## intermetallic YbPd<sub>2</sub>Pb<sub>2</sub> (#139), at 1.5 GPa
r²SCAN results
density of states within about 0.2 eV of the Fermi energy: 0.414 states/eV per atom

## m-zirconium dioxide
r²SCAN results
minimum Zr–neighbor distance d<sub>min</sub>: 2.055 angstrom

## PdPt<sub>2</sub>Te<sub>3</sub> (palladium platinum telluride) (#36)
revPBE results
remark: doubtful: it includes the strain energy of another functional's geometry
enthalpy of formation: -0.2 eV per atom

## SiSe2 (Ibam), -0.75% biaxial strain in the (100) plane
PBE+D3(BJ) results
a: 5.878 angstrom
lattice parameter b: 9.395 angstrom
lattice constant c: 5.794 angstrom
crystallographic density D<sub>x</sub>: 3.861 g/cc
mean nearest-neighbour distance: 2.294 angstrom
minimum distance from Si to its nearest neighbors: 2.294 angstrom
lab value: SiSe2 (Ibam): a = 6.003 Å (quoted from Pearson's Handbook, on the paper's own axes); unstrained SiSe2 (Ibam): density = 3.65 g/cm³

## ScVSi<sub>2</sub>S<sub>2</sub> (#99)
PBE results
a: 3.451 angstrom
lattice constant c: 7.776 angstrom
crystallographic density D<sub>x</sub>: 3.875 g/cc
mean nearest-neighbour distance: 2.530 angstrom

## InTe (Pnnm)
PBE results
isotropic shear modulus μ (Hill approximation): 12.45 GPa
isotropic Young's modulus in the Voigt–Reuss–Hill (VRH) scheme: 30.19 GPa
ν<sub>VRH</sub>: 0.213
speed of sound (longitudinal, polycrystalline): 2.389 km/s
transverse sound velocity v<sub>t</sub> of the polycrystalline aggregate: 1.443 km/s
Debye temperature from elastic constants: 147.1 K
lab value: InTe (I4/mcm): Debye temperature = 169 K (single crystal, calorimetric, T^3 term of the specific heat)

## intermetallic LiAg<sub>2</sub>Al (#225)
PBE+D3(BJ) results
V/N: 15 Å3/atom
lab value: volume = 15.74 Å³/atom (diffraction)

## Ge<sub>2</sub>SbGaTe<sub>5</sub> (#156)
PBEsol results
density of states within about 0.2 eV of the Fermi energy: 0.280 states/eV per atom